{"compound": "B2NP", "space_group": "R3m", "method": "HSE06", "ΔH_f [eV per atom]": -0.35}
{"compound": "InGaN₂", "space_group": "P3m1, No. 156", "system": "-1% uniaxial deformation along [0001]", "method": "HSE06", "volume per atom [A^3/atom]": 13.3}
{"compound": "Au₄AgSn₃", "space_group": "Pmm2, No. 25", "method": "HSE06", "volume per atom [A^3/atom]": 22.2}
{"compound": "WMoRu₄Ag₂", "space_group": "Amm2, No. 38", "method": "PET-OMAD-S (machine-learned potential)", "ΔH_f [eV per atom]": 0.33}
{"compound": "W2RuNi", "space_group": "Pmm2", "system": "+2% uniaxial strain along [001]", "method": "PET-OMat-S (machine-learned potential)", "volume per atom [A^3/atom]": 14.4}
{"compound": "Ba₄Cu", "space_group": "Pm-3m, No. 221", "method": "vdW-DF-C09", "remark": "without LO-TO splitting", "ω_max(Γ) [1/cm]": 147}
{"compound": "CaRuO₄", "space_group": "I4₁/a, No. 88", "system": "-1% biaxial strain parallel to (001)", "method": "r2SCAN", "net spin moment [Bohr magnetons per atom]": 0.00}
{"compound": "Sr2Cr3As2O2", "space_group": "I-4m2", "system": "at 8 GPa", "method": "r2SCAN", "lowest zone-center optical phonon frequency (negative if imaginary) [1/cm]": 110.7}
{"compound": "Mg2Y3In", "space_group": "P-3m1", "method": "PBEsol", "(ρλ)_ab [10⁻¹⁶ Ω m²]": 21.34, "ρ_0λ along c [10⁻¹⁶ Ω m²]": 21.27, "Poisson's ratio (Voigt–Reuss–Hill average)": 0.261, "polycrystalline longitudinal sound velocity [km s⁻¹]": 4.456, "transverse sound velocity v_t of the polycrystalline aggregate [km s⁻¹]": 2.534, "Debye temperature Θ_D from the average sound velocity [K]": 283.0}
{"compound": "chalcopyrite AgGaTe₂", "system": "+3% biaxial strain parallel to (110)", "method": "PBEsol", "volume per atom [A^3/atom]": 30.9, "measured": "unstrained AgGaTe2 (I-42d): volume = 29.51 Å³/atom (diffraction)"}
{"compound": "ScGeSe₃", "space_group": "R-3, No. 148", "method": "HSE06+D3(BJ)", "ΔH_f [eV per atom]": -1.14}
{"compound": "Ti₅Al", "space_group": "Cmmm, No. 65", "method": "r2SCAN+D3(BJ)-ATM", "electronic density of states near the Fermi level (within about 0.2 eV) [states/eV per atom]": 1.168}
{"compound": "Cd₅Hg₂S₆Se", "space_group": "Imm2, No. 44", "system": "+2% uniaxial deformation along [100]", "method": "PBEsol", "strain energy per atom [meV/atom]": 1.492, "σ_uniaxial (tensile > 0) [GPa]": 0.948}
{"compound": "Sn₃AsO₄F₃", "space_group": "R3, No. 146", "system": "with the lattice vectors of Sn₃PO₄F₃", "method": "PBEsol", "lowest zone-center optical phonon frequency (negative if imaginary) [1/cm]": 62.00, "mean clamped-ion dielectric constant": 4.056, "direction-averaged n(0)": 2.014, "birefringence n_∥ − n_⊥ relative to the optic axis": 0.043}
{"compound": "CaRu₂Al₃", "space_group": "P4/mmm, No. 123", "method": "TM", "volume per atom [A^3/atom]": 16.2}
{"compound": "SrAuLiSi₂", "space_group": "I-4m2, No. 119", "method": "HSE06", "B_0 [GPa]": 68}
{"compound": "Mg₃CaO₄", "space_group": "Pmmm, No. 47", "method": "HSE06", "calculated band gap E_g [eV]": 5.73}
{"compound": "CrF6", "space_group": "R-3", "method": "HSE06", "calculated band gap E_g [eV]": 3.39}
{"compound": "Sc₄HfTiIn₆", "space_group": "I4/mmm, No. 139", "system": "+2.25% biaxial strain parallel to (001)", "method": "PBEsol", "remark": "without LO-TO splitting", "ω_max(Γ) [1/cm]": 240}
{"compound": "BaNiO3", "space_group": "P63mc", "system": "+1% biaxial strain in the (0001) plane", "method": "TASK", "calculated lowest direct bandgap [eV]": 1.725}
{"compound": "Zr₂NiSn", "space_group": "P2₁/m, No. 11", "method": "PBEsol", "volume per atom [A^3/atom]": 19.5}
{"compound": "Mg3Pt2Au", "space_group": "P4/mmm", "system": "+0.75% biaxial strain in the (110) plane", "method": "HSE06", "lowest zone-center optical phonon frequency (negative if imaginary) [1/cm]": 56.16}
{"compound": "CdHg2In3Sb3S3", "space_group": "Cm", "method": "r2SCAN", "lattice parameter along the a axis [Å]": 7.735, "b lattice parameter [Å]": 13.42, "c lattice constant [Å]": 7.579, "crystallographic density D_x [g/cm^3]": 5.920, "average nearest-neighbor distance [Å]": 2.613, "β (conventional cell) [°]": 109.8}
{"compound": "TaCu3Al2", "space_group": "P4/mmm", "method": "PBEsol", "lowest zone-center optical phonon frequency (negative if imaginary) [1/cm]": 104.8}